Calculated properties

vacancy-compensated P42/nmc HfO2 with 6.25 cation% Sr and 3.12% of the O sites empty (dopants filling adjacent cation layers in sequence, layer normal along c of the polar phase), stress-free, Hf30Sr2O62 cell by r2SCAN meta-GGA (remark: the same calculation in r2SCAN+rVV10 missed its lab check; the tetragonal cell is distorted, and is tetragonal only on average) → average clamped static dielectric constant 30.2, lowest principal static κ at fixed strain 25.4, ε_2^S (static, ε_1^S ≤ ε_2^S ≤ ε_3^S, principal values) 28.8, highest principal static relative permittivity at constant strain 36.4
H interstitial in an amorphous Ga-Zn mixed oxide (Ga:Zn = 2:1 by moles of metal), mean over samples, Fermi level at the conduction band minimum, against ½H2 by DD-PBE0 (remark: a learned potential made the glass; the activation energy is too high, to judge by measurements) → sum of the lowest formation energy and the long-range migration barrier, charge +1 1.57 eV
otherwise hydrogen-terminated Si(001) 2x1 surface, reaction P(SiH3)3(g) → P(SiH3)2* + SiH3* (dissociative adsorption) at the two atoms of one dimer (bare Si and bare Si), 2.36 nm² cell by HSE06-D3(BJ)//r2SCAN+rVV10 with a ωB97M-V cluster correction (remark: not checked against measurements) → E_ads before reaction (negative = bound) -1.61 eV, ΔE_rxn from the separated reactants to the product -2.87 eV
amorphous mixed oxide of indium, gallium and zinc in the atomic proportions 1:2:1, Zn atom (bonded to 4 O at 1.93 to 2.04 Å), defect-free, quenched sample 1 by LAK on r2SCAN geometries (remark: such values missed their lab check; a learned potential made the glass) → C_Q(⁶⁷Zn) 34.4 MHz
amorphous In-Ga-Zn oxide (In:Ga:Zn = 5:1:3), O atom (bonded to 3 In; 2.81 Å from the defect) at an O vacancy holding one H (charge +1; as H on metal; the missing O was bonded to 3 In and 1 Zn; nearest metals Zn at 1.8 Å, In at 2.2 Å, In at 2.3 Å, In at 2.5 Å and In at 3.6 Å) by HSE06 on r2SCAN geometries (remark: such values missed their lab check; a learned potential made the glass) → ¹⁷O NMR quadrupolar coupling parameter C_Q 5.14 MHz
polar orthorhombic (Pca21) ZrO2 with La on 12.5% of the cation sites and compensating vacancies on 3.12% of the O sites, (001) film at +2% biaxial strain, one quasi-random Zr28La4O62 cell by GGA-PBEsol (remark: not checked against measurements; the polar phase is strongly distorted) → average clamped static dielectric constant 38.9, out-of-plane static relative permittivity of the film, strain-clamped 50.6, mean optical dielectric constant 5.35, clamped static relative permittivity along a (long axis) 26.1, constant-strain static dielectric constant, b-axis component 39.9, static relative permittivity ε_r along the polar c-axis at constant strain 50.6
clean W(110), reaction Si(OH)(OtBu)3 → C12H27O4Si* + H* (by C-H scission; Si(OH)(OtBu)3 = tris(tert-butoxy)(hydroxy)silane), 1.13 nm² cell by RPBE//r2SCAN+rVV10 (remark: r2SCAN+rVV10 missed its lab check on barriers; crowded by its periodic images) → TS energy relative to separated reactants 2.03 eV
a-Al2O3 (7.2 OH/nm²), reaction O-H* + IiPr → O* and (IiPr·H)* (IiPr = 1,3-diisopropylimidazol-2-ylidene), 2.22 nm² cell, gas at 10 Pa by transition-state theory on ωB97M-V//r2SCAN+rVV10 (remark: r2SCAN+rVV10 missed its lab check on sticking probabilities; no saddle was found; one patch of a glass that a learned potential made; the path is probably at a poor site; the product can fall back, so it assumes a further step that takes 1 s; the slab has a lower form) → log10 of the net turnover frequency in s⁻¹ at 150 °C, neglecting competing reactions -2.6, log10 of the net turnover frequency in s⁻¹ at 250 °C, neglecting competing reactions -2.0, log10 of the net turnover frequency in s⁻¹ at 350 °C, neglecting competing reactions -1.6, log10 of the net turnover frequency in s⁻¹ at 450 °C, neglecting competing reactions -2.2
a free-standing (110) film of 2 cation layers cut from tetragonal (P42/nmc) HfO2, indexed on a 3.6 × 3.6 × 5.2 Å cell, with 2 × (O replaced by 2 F) on each face per 26 Å² cell by one-shot HSE06 on r2SCAN+rVV10 orbitals and geometries (remark: not checked against measurements) → parent bulk phase energy with the monoclinic (P21/c) bulk set to zero 155.5 meV per cation
interstitial H in amorphous In-Ga-Zn oxide (In:Ga:Zn = 2:1:1), charge -1, with H bonded to In at 1.75 Å, In at 1.88 Å, and 2.46 Å from the nearest O by r2SCAN meta-GGA (remark: a learned potential made the glass; this method's wavenumbers just missed their lab check) → highest-frequency H vibrational mode (harmonic) 1904 cm^-1, Bader charge of the hydrogen atom -0.42 e
ZrCu2Zn (Fm-3m) by RPBE → unit-cell edge length a 6.282 Å [measured: a = 6.18 Å (diffraction)]
Mo interstitial defect inside an unsupported 2H-MoS2 monolayer with 4% in-plane biaxial tensile strain by dielectric-dependent range-separated hybrid r2SCAN → most stable charge state for E_F at midgap 0.00 e, maximum stable defect charge q_max 1 e, most negative thermodynamically stable charge 0.00 e
HfF4/OH:4H-SiC(0001), with each top-layer Si bonded to a single OH, coverage 1.02 per nm², intact by HSE06-D3//r2SCAN+rVV10 (remark: not checked against measurements; an idealized termination) → adsorption energy (negative if bound) -1.76 eV
gaseous GaMe(OMe)2 by PBE0-D3(BJ) → μ 1.94 D, highest occupied molecular orbital eigenvalue, ε_HOMO -7.47 eV, theoretical E_gap (HOMO-LUMO) 6.92 eV, zero-point energy (ZPE) 313.4 kJ mol⁻¹, standard molar entropy at 298 K 418 J/(mol K), harmonic frequency of the strongest IR band 1120 cm^-1
OH adsorbed on a bare In0.5Ga0.5As(110) slab, coverage 0.69 per nm², intact by r2SCAN+rVV10 (remark: the alloy is an ordered stand-in) → shortest adsorbate–surface O–Ga distance 1.80 Å, largest-magnitude change in O-H bond length on adsorption (signed) -0.008 Å
isolated neutral Li–I atom pair, lowest electronic state found, positive if the I end is positive by scalar-relativistic r2SCAN → μ(R = 0.1 Å) 0.06 D, μ(R = 0.125 Å) 2.03 D, μ(R = 0.15 Å) 2.38 D, μ(R = 0.2 Å) -0.59 D, μ(R = 0.25 Å) -0.43 D, μ(R = 0.3 Å) -0.54 D